r2SCAN meta-GGA gives Au$_{4}$ScCa$_{3}$ (P4/mmm, no. 123) (-4.5% biaxial strain parallel to (001)) an average volume per atom of 21.5 Å3/atom.
EAM (force field) predicts that C14 Laves phase Co$_{2}$Ta (uniaxial [11$\bar{2}$0] strain of +3%) has an average volume per atom of 13.1 Å3/atom. When unstrained Co2Ta (Fd-3m) is measured, the volume is 12.59 Å³/atom (diffraction).